Calculated properties

CuAu-ordered GaInP$_{2}$ (P-4m2); an optimally tuned hybrid with spin-orbit coupling; calculated E$_{g}$ 1.7 eV; vs experiment: Ga0.5In0.5P (alloy, F-43m): band gap 1.9 eV (298 K, direct, random alloy (disordered Ga/In))
orthorhombic In$_{6}$Ba$_{4}$O$_{13}$ (Iba2); HSE06; calculated E$_{g}$ 1.8 eV
Li3P (Pm-3n); r2SCAN+rVV10; calculated E$_{g}$ 1.5 eV
trigonal GaSe (P-3m1); evGW0; calculated E$_{g}$ 2.0 eV; vs experiment: GaSe (hexagonal layered, P-6m2): band gap 2.01 eV (300 K, photoluminescence)